{"formula": "tetragonal PoAlGaTe4", "sg": "I-4", "xc": "DFT (PBEsol)", "B0 [GPa]": 22}
{"formula": "orthorhombic Ga2SeTe2", "sg": "Imm2", "xc": "DFT (PBEsol)", "B0 [GPa]": 27, "experimental value": "Ga2SeTe2 (defect zincblende, aperiodic 2D vacancy structures, F-43m): bulk modulus = 38 GPa (powder, 300 K, high-pressure X-ray diffraction in diamond anvil cell)"}
{"formula": "monoclinic Mg2Si2P3As", "sg": "C2", "xc": "PET-OMAD-S (machine-learned potential)", "B0 [GPa]": 69}
{"formula": "rhombohedral CdZn4S3Se2", "sg": "R3m", "xc": "MACE-MPA-0 (machine-learned potential)", "B0 [GPa]": 59}
{"formula": "triclinic CdGaAlSTeSe2", "sg": "P1", "xc": "DFT (PBEsol)", "B0 [GPa]": 35}
{"formula": "monoclinic BaOCl", "sg": "C2/m", "xc": "PBEsol+D3", "B0 [GPa]": 37}
{"formula": "monoclinic CsRbIn2Br6", "sg": "Cm", "xc": "PET-OMat-S+D3(BJ) (machine-learned potential)", "B0 [GPa]": 8}
{"formula": "cubic MgTiIrGa", "sg": "F-43m", "xc": "DFT (r2SCAN)", "B0 [GPa]": 163}